B12 La1 Sn1 (Fm-3m, cubic) / r2SCAN / calculated band gap including spin-orbit coupling: 0.00 eV
rutile tantalum dioxide (P42/mnm, tetragonal) / HSE06 / calculated band gap including spin-orbit coupling: 0.00 eV [measured: TaO2 (P42/mnm): band gap = 0.3 eV (film, spectroscopic ellipsometry)]
CuAu6Zn (P4/mmm) / r2SCAN / calculated band gap including spin-orbit coupling: 0.00 eV
Cl9 Cu2 K3 Pu1 (C2/m, monoclinic) / r2SCAN+rVV10 / calculated band gap including spin-orbit coupling: 0.00 eV
Ba2InP2 (Cmc21) / HSE06 / calculated band gap including spin-orbit coupling: 0.00 eV
I6 O18 Rb2 Ta1 (R-3, rhombohedral) / r2SCAN / calculated band gap including spin-orbit coupling: 0.00 eV
Bi1 Fe2 Sc6 (Immm, orthorhombic) / r2SCAN / calculated band gap including spin-orbit coupling: 0.00 eV
tin monophosphide (SnP) (P-3m1, trigonal) / HSE06 / calculated band gap including spin-orbit coupling: 0.00 eV